DFT results

formula  symmetry  case  theory  remark  result  experiment
NbTi3C2N2  I4/mmm, no. 139  lattice parameters set to HfTi3C2N2 values  PBEsol  -  electronic density of states near the Fermi level (within about 0.2 eV) 0.359 states/eV per atom  -
Ti2Ge  Fmmm  -  PBEsol  -  cell volume per atom 15.7 A^3/atom  -
InTi5  P-6m2, no. 187  at 10 GPa  PBEsol  -  lowest zone-center optical phonon frequency (negative if imaginary) 60.45 cm⁻¹  -
NbWSSe3  P3m1, no. 156  (0001)-plane biaxial strain: +1.6%  HSEsol  -  calculated energy gap 0.00 eV  -
GaAl4As5  Imm2, no. 44  -  PBEsol  without LO-TO splitting  highest optical phonon frequency at Γ 361 cm⁻¹  -
TaMo8  I4/mmm, no. 139  -  WC  -  electronic density of states near the Fermi level (within about 0.2 eV) 0.531 states/eV per atom  -
IrPd3Al4  P4/mmm  -  HSE06  -  electronic density of states near the Fermi level (within about 0.2 eV) 0.232 states/eV per atom  -
LaPtNAs  P4/nmm, no. 129  -  PBEsol  -  electronic density of states near the Fermi level (within about 0.2 eV) 0.478 states/eV per atom  -
Ir  I4/mmm, no. 139  -  HISS  -  electronic density of states near the Fermi level (within about 0.2 eV) 0.542 states/eV per atom; average band velocity magnitude at E_F 12.35 10⁵ m/s  -
VCo2  Immm, no. 71  -  r2SCAN  doubtful  electronic density of states near the Fermi level (within about 0.2 eV) 0.836 states/eV per atom; average band velocity magnitude at E_F 3.408 10⁵ m/s; spin polarization near E_F -24.46 %; highest spin moment of any atom 1.557 μ_B  -
chalcopyrite ZnGeP2  I-42d  -1% biaxial strain in the (110) plane  HSE06  -  calculated minimum direct band gap 1.941 eV; strain energy per atom 2.323 meV per atom; average in-plane stress (tensile positive) -1.871 GPa  unstrained ZnGeP2 (I-42d): smallest direct gap = 2.34 eV (300 K, reflectance spectra)
SnP  R3m, no. 160  -  rev-vdW-DF2  -  cell volume per atom 26.5 A^3/atom  -
La2ZnHfO6  R-3, no. 148  -  PBEsol  -  directional harmonic mean hole mass ⟨1/m_h*⟩⁻¹ 0.950 m_e  -
TaZr2C3  P4/nmm, no. 129  -  MS-PBEl  -  electronic density of states near the Fermi level (within about 0.4 eV) 0.226 states/eV per atom  -
Sc2TeSe3  Cm  -  PBEsol  -  density 5.704 g/cc; ⟨d_NN⟩ 2.661 Å; mean Te–neighbor distance (4 nearest neighbors) 2.891 Å; mean Se–neighbor distance (4 nearest neighbors) 2.771 Å  -
Ni2Si  Fm-3m, no. 225  -  LDA  -  cell volume per atom 11.8 A^3/atom  Ni2Si (P63/mmc): volume = 10.51 Å³/atom (diffraction)
Y2Sc3In2N7  R3m, no. 160  -  PBEsol  -  calculated minimum direct band gap 1.202 eV  -
Ti2Se  P63/mmc, no. 194  lattice parameters set to Zr2Se values  HSE06  -  calculated energy gap 0.00 eV  -
AgInCl4  I-4, no. 82  at 1.5 GPa  AK13  -  orientationally averaged electronic relative permittivity ε_r,∞ 2.764; orientationally averaged refractive index in the long-wavelength limit 1.663  -
CsLaPbF6  P3, no. 143  -  TASK  doubtful  conduction-band effective mass 7.14 m_e  -
BaGe2Br6  C2/m, no. 12  -  rVV10  without LO-TO splitting  highest optical phonon frequency at Γ 157 cm⁻¹  -
HP3-SiS2  -  -  r2SCAN  -  cell volume per atom 22.3 A^3/atom  volume = 21.34 Å³/atom (diffraction)
Ti4Ta4SiGe3  Amm2, no. 38  (100)-plane biaxial strain: +2.4%  HSE06  -  cell volume per atom 17.5 A^3/atom  -
1T-SnS2  -  -  PET-OMAD-S+D3(BJ) (machine-learned potential)  doubtful: it relaxed to a cell whose proportions differ from the given one's by over 8%  lowest zone-center optical phonon frequency (negative if imaginary) 211.2 cm⁻¹  -
Rb2Ag2TiSe4  C222, no. 21  -  r2SCAN+D3(BJ)  -  E_f -1.07 eV/atom  -
hexagonal WC  -  (11-20) in-plane biaxial strain of +3%, no out-of-plane cell relaxation  PBEsol  -  lowest zone-center optical phonon frequency (negative if imaginary) 492.9 cm⁻¹  -
BaSr2O3  Cmcm, no. 63  -  PBEsol  -  compression modulus 83 GPa  -
ZrTi2AlIn2  I4/mmm, no. 139  -  PET-OMat-S (machine-learned potential)  -  E_f -0.28 eV/atom  -
CaReBr5Cl  P1, no. 1  -  LDA  not the ground state  highest spin moment of any atom 2.230 μ_B  -
SbSeO  I4/mmm, no. 139  -  r2SCAN  -  E_f -0.66 eV/atom  -
BaIrRhB2  I-4m2, no. 119  -  HSE06  -  E_f -0.64 eV/atom  -
MgNb2Ti  P4/mmm, no. 123  lattice parameters set to MgZr2Ti values  r2SCAN  without LO-TO splitting  highest optical phonon frequency at Γ 245 cm⁻¹  -